Simulation summary

optB88-vdW run on Cs2CrO4 (space group Pnma) finished: calculated electronic band gap = 3.1 eV
r2SCAN+D3 run on Sm₂Mn₃Sb₄S₁₂ (space group C2/m) (remark: D3 may have made this false) finished: heat of formation = -1.1 eV/atom
optB88-vdW run on Cr₂GaC (chromium gallium carbide) (space group P6₃/mmc) finished: volume = 11 Å³/atom
r2SCAN+D4 run on Cs₃Bi₂I₆Cl₃ (space group P3̄m1) finished: lattice constant a = 8.291 Å, length of lattice vector c = 10.026 Å; vs measured: a = 8.244, c = 10.034 Å (trigonal layered <111> halide perovskite, 300 K, synchrotron powder XRD refinement)
PBE0 run on TiOBr (titanium oxybromide) (space group Pmmn) finished: calculated minimum direct energy gap = 3.11 eV; vs measured: band gap = 2.0 eV (single crystal, transmittance edge)
B3LYP run on triclinic silver dimolybdate (remark: it relaxed far from the starting structure; of the electrons alone, at long wavelengths) finished: real part of the refractive index = 2.02, refractive index anisotropy (Δn) = 0.145
HSE06 hybrid DFT run on cubic barium zirconate, on the r2SCAN structure finished: calculated electronic band gap = 4.7 eV; vs measured: band gap = 4.8 eV (cubic perovskite, powder, UV-visible spectroscopy)
PBE0 run on MnGa4 (space group Im-3m) finished: heat of formation = 0.0 eV/atom
r2SCAN, corrected for spin-orbit coupling run on SbSeI (antimony selenoiodide) (space group Pnma) finished: heat of formation = -0.3 eV/atom; vs measured: formation enthalpy = -77.31 kJ/mol (powder, 298 K, electromotive force)
HSEsol run on α-strontium phosphate finished: heat of formation = -3.1 eV/atom; vs measured: formation enthalpy = -3.27 eV/atom (298 K)
DFT (PBEsol) run on 1T-hafnium ditelluride finished: calculated electronic band gap = 0.0 eV
r2SCAN+rVV10 run on buetschliite (K₂Ca(CO₃)₂) finished: heat of formation = -2.2 eV/atom
RPBE run on Heusler Co₂FeSi finished: Co spin moment = 1.41 μ_B, Fe spin moment = 2.87 μ_B; vs measured: ordered moment = 1.2 μB (L2_1 full Heusler, for Co, 300 K, XMCD at L2), ordered moment = 2.6 μB (L2_1 full Heusler, for Fe, 300 K, XMCD at L2)
HSE06 hybrid DFT run on Li₂In₂GeSe₆ (space group Cc) finished: volume = 27 Å³/atom; vs measured: volume = 25.68 Å³/atom (296 K, diffraction)
HSE06 hybrid DFT run on KSb (space group P2₁/c) finished: volume = 39 Å³/atom; vs measured: volume = 37.95 Å³/atom (diffraction)
revPBE run on CsGdHgSe₃ (space group Cmcm) (remark: in its own antiferromagnetic order) finished: magnetization M = 0.0 μB per atom
optB86b-vdW run on KLuW₂O₈ (potassium lutetium tungstate) (space group C2/c) finished: longitudinal sound speed = 4.55 km s⁻¹, transverse sound velocity = 2.31 km s⁻¹, θD = 322 K; vs measured: Debye temperature = 303 K (calorimetric, T^3 term of the low-temperature heat capacity)
BEEF-vdW run on rock-salt europium selenide finished: elastic stiffness constant C33 = 98.2 GPa, elastic stiffness constant C44 = 21.7 GPa, elastic stiffness constant C66 = 21.7 GPa; vs measured: C44 = 22.8 GPa (cubic, 77 K)
revPBE run on BaSm₂Ti₄O₁₂ (space group Pm) (remark: 4f levels left out) finished: calculated minimum direct energy gap = 2.35 eV
RPBE run on Rb₂In₂(Te₄O₁₀)(TeO₃)₂ (space group P1̄) finished: heat of formation = -1.1 eV/atom
HSE06+D3 run on Cs3Bi2Br9 (space group P-3m1) finished: volume = 37 Å³/atom; vs measured: volume = 38.79 Å³/atom (diffraction)
rev-vdW-DF2 run on gamma-silver tungstate (space group Fd3̄m) finished: lattice constant a = 9.371 Å; vs measured: a = 9.35 Å (powder)
r2SCAN+D4 run on FeAl2O4 (space group Fd-3m) finished: elastic stiffness constant C33 = 280 GPa, elastic stiffness constant C44 = 116 GPa, elastic stiffness constant C66 = 116 GPa; vs measured: C44 = 133.5 GPa (single crystal, MHz ultrasonics)
RPBE run on β-silver iodide finished: isotropic shear modulus = 5.92 GPa, orientation-averaged Young's modulus = 16.1 GPa, ν (polycrystalline) = 0.361, elastic stiffness constant C11 = 27.7 GPa, elastic stiffness constant C12 = 16.5 GPa, elastic stiffness constant C13 = 13.4 GPa; vs measured: shear modulus = 4.4 GPa (β), Young's modulus = 12 GPa (β), Poisson's ratio = 0.4 (β), C11 = 29.3 GPa (β, single crystal, 298 K, constant electric field), C12 = 21.3 GPa (wurtzite, 298 K), C13 = 19.6 GPa (wurtzite, 298 K)